As measured, C4 Ru1 Sc3 (Immm) has a volume of 11.51 Å³/atom (293 K, diffraction). DFT-r2SCAN predicts that orthorhombic C4 Ru1 Sc3 (Immm) has an atomic volume of 11.5 Å³/atom.
DFT-HSE06 gives orthorhombic aluminium tantalate (Cmmm) a computed smallest direct gap of 3.49 eV.
DFT-r2SCAN gives a (210)-oriented surface of orthorhombic barium gallate (Pna2_1) a γ_surf of 1.02 J m⁻².
r2SCAN+rVV10 gives monoclinic I5 Nb3 Te3 Ti1 (Cm) a net magnetic moment μ of 0.00 μ_B/atom.
HSE06+D3 predicts that hexagonal nitrogen(III) fluoride (P6_3mc) has a computed smallest direct gap of 9.29 eV, a theoretical density of 1.75 g/cm3 and an energy above the lowest-energy combination of other phases of -476 meV/atom.
r2SCAN+rVV10 gives triclinic Al2 Br4 Cl2 F4 H14 Mg2 O14 Zn5 (P1) a computed Kane energy EP of the lowest direct interband transition of 0.00 eV.
DFT-r2SCAN gives MgAlSiP3 (Cc) a net magnetic moment μ of 0.00 μ_B/atom.
DFT-r2SCAN predicts that tetragonal O8 Th1 Zr3 (P-42m) has a net magnetic moment μ of 0.00 μ_B/atom.
r2SCAN0 gives orthorhombic Lu8 O22 Zr5 (Amm2) a computed energy band gap of 6.54 eV.
r2SCAN+rVV10 predicts that trigonal Cu9 Sc5 Se12 (P31m) has a net magnetic moment μ of 0.00 μ_B/atom.
DFT-r2SCAN gives rhombohedral N7 Y6 Zr1 (R-3) a modulus of rigidity (G) of 137 GPa and a Young's modulus E of 328 GPa.
DFT-HSE06 gives cubic pyrochlore cadmium pyroniobate a computed energy band gap of 3.55 eV.
DFT-r2SCAN gives tetragonal Al3 La4 O10 (I4/mmm) a net magnetic moment μ of 0.00 μ_B/atom.
HSE06, of the electrons alone, at long wavelengths gives monoclinic Ga2 La8 O19 Ti2 (Pm) a refractive index anisotropy (Δn) of 0.023 and a refr. index of 1.941.
DFT-r2SCAN predicts that a (101)-oriented surface of orthorhombic manganese tetraboride (Pnnm) has a γ_surf of 2.06 J m⁻².
DFT-HSE06 gives Zr2Ta2O9 (Cmmm) a heat of formation of -3.23 eV per atom.
a fit to the RPA's screening (on r2SCAN's bands) predicts that orthorhombic Rb2 Sn1 Te4 (Pnma) has an inverse screening length μ of 1.08 Å⁻¹.
When Mg2Si (Fm-3m) is measured, the bulk modulus is 55 GPa (Voigt average from measured stiffnesses). DFT-r2SCAN predicts that antifluorite magnesium silicide has a bulk modulus K of 58 GPa.
DFT-r2SCAN gives the (110) surface of Rb2WO3(TeO3) (P213) (remark: perhaps lowered by a distortion) a γ_surf of 0.42 J m⁻².
DFT-r2SCAN predicts that the (100) surface of GeSi11C12 (P-4m2) has a γ_surf of 3.25 J m⁻².
r2SCAN+rVV10 predicts that Au2InAlTe4 (I-4) has a bulk modulus K of 55 GPa.
DFT-r2SCAN predicts that half-Heusler TaCoSb has a current spin polarization P (majority minus minority) of 0.00 %, a minimum plasma energy ħω_p over all directions of 4.18 eV, an ωp (maximum over directions) of 4.18 eV, a ρλ product of 10.1 10⁻¹⁶ Ω m², a minimum ρλ over the transport axes of 10.1 10⁻¹⁶ Ω m² and a ρλ along the worst axis of 10.1 10⁻¹⁶ Ω m².
r2SCAN+rVV10 predicts that a (210)-oriented surface of orthorhombic Ag2 Ba1 Se2 (Pnma) has a γ_surf of 0.64 J m⁻².
DFT-r2SCAN predicts that orthorhombic yttrium oxytungstate (P2_12_12_1) has a modulus of rigidity (G) of 67 GPa and a Young's modulus E of 174 GPa.